formula, space group, system, theory, remark, result, observed
TlGaBi2, P3m1, on the lattice of InGaBi2, GGA-PBE, doubtful, mean carrier speed at the Fermi energy 3.352 10⁵ m/s, -
AgGaOSe, R3m, on the lattice of AgGaOS, revTPSS, doubtful, mean carrier speed at the Fermi energy 4.592 10⁵ m/s, -
HfCrN2, P-6m2, -, r²SCAN, -, mean carrier speed at the Fermi energy 1.549 10⁵ m/s, -
PtFe3, P4/mmm, on the lattice of MnFe3, GGA-PBE, -, mean carrier speed at the Fermi energy 2.796 10⁵ m/s; spin polarization ratio near the Fermi energy -55.09 %; largest atomic spin magnetic moment 2.663 μ_B, unstrained PtFe3 (Pm-3m): ordered moment = 2.7 μB (for Fe)
NiCu, Cmmm, -, WC, -, mean carrier speed at the Fermi energy 3.236 10⁵ m/s, -
α-ditantalum carbide, -, -2% biaxial strain in the (0001) plane, PW91, doubtful, mean carrier speed at the Fermi energy 3.944 10⁵ m/s, -
CsCl-type LiAg, Pm-3m, -, revPBE+D3(BJ), doubtful, mean carrier speed at the Fermi energy 10.33 10⁵ m/s, -
GdScTe2, R-3m, +1.6% uniaxial strain along [1-100], r²SCAN, -, mean carrier speed at the Fermi energy 4.592 10⁵ m/s; largest atomic spin magnetic moment 6.838 μ_B, -
trisilver arsenide, Pmm2, -, rSCAN, doubtful, mean carrier speed at the Fermi energy 8.120 10⁵ m/s, -
NiAs-type NiTe, P63/mmc, -0.5% biaxial strain in the (0001) plane, PW91, doubtful, mean carrier speed at the Fermi energy 4.773 10⁵ m/s, -
AuHg3, Pm-3m, -, LAK, doubtful, mean carrier speed at the Fermi energy 10.65 10⁵ m/s, -
TaMg, Pm-3m, -, GGA-PBE, doubtful, mean carrier speed at the Fermi energy 3.318 10⁵ m/s, -